- ScPd7Te2 (I4/mmm, No. 139): r²SCAN formation energy -0.5 eV/atom
- Lu2NiGeO6 (R-3, No. 148): r2SCAN+U formation energy -2.7 eV/atom
- Ba5Mg4Si4 (I4/m, No. 87): r²SCAN formation energy -0.4 eV/atom
- Sc2Co2AgZn5 (P4/mbm, No. 127): r²SCAN formation energy -0.2 eV/atom
- Sr3Zn4Ge2 (C2/m, No. 12): r²SCAN formation energy -0.5 eV/atom
- NaLi5Sn4 (R3m): r²SCAN formation energy -0.3 eV/atom
- NbCoP2 (Pnma, No. 62): r²SCAN formation energy -0.8 eV/atom
- Sr3Ga4 (Immm): r²SCAN formation energy -0.5 eV/atom
- FrPaB2O6 (Pmn21, No. 31): r²SCAN formation energy -3.0 eV/atom
- ScMn6GaSn5 (P-6m2, No. 187): r²SCAN formation energy -0.2 eV/atom
- CaPu4O12 (C2/m, No. 12): r²SCAN formation energy -2.8 eV/atom
- CaAg4Sn12 (Im-3, No. 204): r²SCAN formation energy 0.1 eV/atom
- Cs2KNpCl6 (R-3m, No. 166): r2SCAN+rVV10 formation energy -2.4 eV/atom
- TaNiRuCu (Pmmm, No. 47): r²SCAN formation energy -0.2 eV/atom
- ZrGe2F8 (C2/m, No. 12): r2SCAN+rVV10 formation energy -3.0 eV/atom
- C3H10ClN3S (P-1): r2SCAN+rVV10 formation energy -0.3 eV/atom
- YIr6B5 (C2/m, No. 12): r²SCAN formation energy -0.5 eV/atom
- C28H29ClCuN3O4 (P1, No. 1): r2SCAN+rVV10 formation energy -0.1 eV/atom
- C18H9F4NO2 (P-1, No. 2): r2SCAN+rVV10 formation energy -0.2 eV/atom
- KCmCl4 (P-1, No. 2): r2SCAN+rVV10 formation energy -2.5 eV/atom
- Tl2BeSnS4 (I-4): r2SCAN+rVV10 formation energy -0.6 eV/atom
- C15H12N4S (P-1, No. 2): r2SCAN+rVV10 formation energy 0.1 eV/atom
- orthorhombic Zr7Ni10 (Cmce, No. 64): r²SCAN formation energy -0.4 eV/atom [measured: formation enthalpy = -886.9 kJ/mol, or -0.5407 eV/atom (experimental value quoted from Henaff et al.)]
- Zn4Al3 (C2/m, No. 12): r²SCAN formation energy 0.1 eV/atom
- YH2Br (R-3m): r2SCAN+rVV10 formation energy -1.3 eV/atom
- Y2MgSe3 (I4/mmm): r²SCAN formation energy -1.8 eV/atom
- RbCuCdF6 (Imma, No. 74): r²SCAN formation energy -2.3 eV/atom
- CsBiCo2Br8 (R-3, No. 148): r2SCAN+U+rVV10 formation energy -0.9 eV/atom
- Ti2WPd (P4/mmm): r²SCAN formation energy -0.3 eV/atom
- Ti6IrSn (Pm-3, No. 200): r²SCAN formation energy -0.4 eV/atom
- IrPd3Al4 (P4/mmm, No. 123): r²SCAN formation energy -0.9 eV/atom
- CeDy2TmN4 (P2/m): r²SCAN formation energy -1.9 eV/atom